At the HSE06+BSE level, C2H9N4O4Bi [Cc] shows an E_b (lowest direct exciton) of 1.667 eV, an E_X (lowest bright state) of 3.439 eV and a n(589 nm) with excitonic effects of 1.890.

At the SCAN level, TiMoReSe6 [Cm] (-3.6% biaxial strain in the (010) plane, other dimensions held) shows a N(E) within ~0.2 eV of E_F of 0.238 states/eV per atom.

At the SevenNet-0 (machine-learned potential) level, TaZrScO6 [P42nm] shows a volume per atom of 13 Å³ per atom.

At the PBEsol level, Ti5Ru6W [Cmmm] shows a N(E) within ~0.4 eV of E_F of 0.759 states/eV per atom.

According to PBE+U, V2Ta4K2O13 [C2/m] has a net magnetic moment μ of 0.0 μB per atom.

According to LDA, molybdenum diphosphide [C2/m] (ε_[001] = -1.2%, uniaxial) has a volume per atom of 14 Å³ per atom.

At the B1WC level, zinc silicon diphosphide [Aem2] (fixed ZnGeP2 cell) shows a theoretical band gap E_g of 1.0 eV. Experimentally, unstrained ZnSiP2 (chalcopyrite, I-42d) has a band gap of 2.17 eV.

According to SevenNet-0+D3(BJ) (machine-learned potential), C4H12Al2B12Cl12 [P21/c] has a volume per atom of 15 Å³ per atom. As measured, C4H12Al2B12Cl12 (P21/c) has a volume of 15.47 Å³/atom (100 K, diffraction).

At the r2SCAN level, GaIn2RbI4 [P2/m] (remark: doubtful) shows a m_e* of 0.33 m_e.

At the Stillinger-Weber (force field) level, Hg2Zn4S2Te3Se [Cm] shows a volume per atom of 26 Å³ per atom.

According to RPA@r2SCAN, CuMnTi4 [P4/mmm] (remark: doubtful: it includes the strain energy of another functional's geometry) has an E_form of -0.1 eV/atom.

At the WC level, Pd2Ru3Ta3 [Pmmm] ((100) plane strained biaxially by -2.25%) shows a N(E) within ~0.2 eV of E_F of 0.738 states/eV per atom.

At the PBEsol+SOC level, Al2CoFe [P4/mmm] shows a net magnetic moment μ of 0.1 μB per atom.

According to HSE06, Bi4Ag2Ba3 [C2/m] (fixed Ba3Ag2Sb4 cell) has a theoretical band gap E_g of 0.0 eV.

At the LDA level, K2HgSiSe4 [I-42m] shows a theoretical E_g^dir of 1.878 eV.

According to PET-OMat-S+D3(BJ) (machine-learned potential), Tl4CuAg3Te8 [P-4] has a single-crystal elastic constant C44 of 16.40 GPa, a VRH Poisson's ratio of 0.371, a longitudinal wave speed c_L in a polycrystal of 2.807 km/s, a S-wave velocity of the polycrystalline material of 1.269 km/s and a Debye temperature (elastic) of 132.0 K.